Calculated properties

HSE06 predicts that PbTiO$_3$ (space group Pm$\bar{3}$m) (at the lattice parameters of PbHfO$_3$) has a theoretical E$_g$ of 2.83 eV.
PBEsol gives LiCaSb (space group P4/nmm) (under biaxial strain of +3% in the (001) plane) an elastic strain energy of 8.782 meV/atom and a mean in-plane normal stress in the tension-positive convention of 1.878 GPa.
GW (G0W0@PBE) gives ZrO2 (space group P42/nmc) (-2% uniaxial strain along [110]) a theoretical E$_g$ of 5.52 eV. In experiments on unstrained ZrO2 (tetragonal, P42/nmc), the band gap is 5.8 eV.
EAM (force field) predicts that WMoAl$_{10}$ (space group P312) has a Hill-averaged shear modulus G$_H$ of 20.85 GPa, a VRH-averaged elastic modulus E of 56.85 GPa, a single-crystal elastic constant C11 of 107.4 GPa, a single-crystal elastic constant C12 of 60.87 GPa, a single-crystal elastic constant C13 of 45.22 GPa and a single-crystal elastic constant C33 of 106.9 GPa.
PBE+D3 predicts that BiSbTe$_3$ (space group P2/m) ([010] axis strained uniaxially by +1%) has a theoretical E$_g$ of 0.22 eV.
PBEsol gives a sheet of In2ClBr (+3% biaxial strain in its plane) a theoretical E$_g$ of 2.13 eV.
PBE gives La$_2$ZnSiO$_6$ (space group P4/mmm) (remark: doubtful: it includes the strain energy of another functional's geometry) a formation energy per atom of -2.77 eV per atom.
LDA predicts that InGaPSb (space group Pmm2) has a Hill-averaged shear modulus G$_H$ of 32.42 GPa and a VRH-averaged elastic modulus E of 82.78 GPa.
PBEsol gives Be$_3$Cd$_2$Zn$_2$S$_7$ (space group R3m) a formation energy per atom of -0.78 eV per atom.
PET-MAD-S 1.6 (machine-learned potential) predicts that Cd$_7$S$_2$Se$_5$ (space group Immm) has a formation energy per atom of -0.68 eV per atom.
PBEsol gives NiAs-type RhTe a near-Fermi-level density of states (DOS, window half-width ≈ 0.2 eV) of 0.612 states/eV per atom, a ⟨v$_F$⟩ of 5.150 10⁵ m/s, a polarization-averaged intraband plasma energy of 5.850 eV, an ab-plane unscreened plasma frequency of 5.434 eV, a c-axis Drude plasma frequency of 6.603 eV and a direction-averaged resistivity scaling figure of merit (ρ$_{0λ}$) of 10.06 10⁻¹⁶ Ω m².
PBE+D3(BJ) gives W$_2$MoS$_5$Se (space group Cm) ([010] axis strained uniaxially by +2%) a volume per atom of 18.0 Å³ per atom.
rev-vdW-DF2 predicts that ZnSn$_2$O$_3$ (space group P4/nmm) has a formation energy per atom of -1.35 eV per atom.
SevenNet-l3i5+D3(BJ) (machine-learned potential) gives Li$_8$ZrO$_6$ (space group R$\bar{3}$) (shear strain of +5.4% between the [11$\bar{2}$0] and [1$\bar{1}$00] directions) an elastic strain energy of 4.562 meV/atom and a shear stress τ of 3.052 GPa.
MACE-MPA-0 (machine-learned potential) predicts that SnPbSiO6 (space group P2) has a formation energy per atom of -1.62 eV per atom.
PBE+D3(BJ) gives SnPd$_2$Te$_4$Se$_2$ (space group P3m1) a near-Fermi-level density of states (DOS, window half-width ≈ 0.2 eV) of 0.463 states/eV per atom.
PBE+D3(BJ) gives AuBr (space group P4$_2$/ncm) (remark: without LO-TO splitting) a highest optical phonon frequency at Γ of 240 cm⁻¹.
GFN1-xTB (tight binding) gives Sn$_2$Si$_3$Ge$_5$ (space group Imm2) (under biaxial strain of -1% in the (001) plane) a volume per atom of 24.6 Å³ per atom.
PBE gives MgCd$_2$HgS$_4$ (space group Amm2) (remark: without LO-TO splitting) a highest optical phonon frequency at Γ of 310 cm⁻¹.
SCAN predicts that HfZrGe2O8 (space group Amm2) (remark: doubtful) has a reciprocal of the direction-averaged inverse hole effective mass of 1.622 m_0.
PBE+D3(BJ) gives Cs2SnPbCl3Br3 (space group Pm) (at 1.5 GPa) a reciprocal of the direction-averaged inverse hole effective mass of 0.167 m_0.
PBEsol predicts that Mg$_3$SeTe$_2$ (space group Imm2) ([100] axis strained uniaxially by -1.5%) (remark: without LO-TO splitting) has a highest optical phonon frequency at Γ of 283 cm⁻¹.
MACE-MPA-0 (machine-learned potential) predicts that Zn$_5$MnSe$_2$Te$_4$ (space group Cm) has a Hill-averaged shear modulus G$_H$ of 20.34 GPa and a VRH-averaged elastic modulus E of 53.38 GPa.
r2SCAN gives cubic LuH$_2$ (under biaxial strain of -1% in the (111) plane) a lowest zone-center optical phonon frequency (negative if imaginary) of 1002 cm⁻¹.
PET-MAD-S 1.6 (machine-learned potential) gives YScInN$_3$ (space group P3m1) a lowest zone-center optical phonon frequency (negative if imaginary) of 112.1 cm⁻¹.
PBEsol predicts that InAl$_4$Sb$_5$ (space group R3m) (under 3 GPa pressure) has a reciprocal of the direction-averaged inverse hole effective mass of 0.188 m_0.
PBEsol gives MnFe$_3$Co$_4$ (space group Cm) a volume per atom of 10.9 Å³ per atom.
r2SCAN predicts that Ca$_2$NH (space group P$\bar{3}$m1) (shear strain of +4.5% between the [11$\bar{2}$0] and [1$\bar{1}$00] directions) has a theoretical lowest direct band-gap energy E$_{dir}$ of 1.837 eV.
PBE+U predicts that Cs$_3$VGe$_2$O$_7$ (space group C2/c) has a formation energy per atom of -2.19 eV per atom.
SevenNet-l3i5 (machine-learned potential) predicts that TaNbMo2P4 (space group P3m1) has a Hill-averaged shear modulus G$_H$ of 98.63 GPa, a VRH-averaged elastic modulus E of 255.7 GPa, a single-crystal elastic constant C11 of 272.8 GPa, a single-crystal elastic constant C12 of 133.8 GPa, a single-crystal elastic constant C13 of 175.3 GPa and a single-crystal elastic constant C33 of 448.3 GPa.
LDA predicts that TaZrGe2O8 (space group Pmm2) (remark: doubtful) has a near-Fermi-level density of states (DOS, window half-width ≈ 0.4 eV) of 0.170 states/eV per atom.
r2SCAN gives α-cristobalite SiO$_2$ (space group P4$_1$2$_1$2) a volume per atom of 14.4 Å³ per atom. Measurements on SiO2 (P41212) find a volume of 14.40 Å³/atom (338 K, diffraction).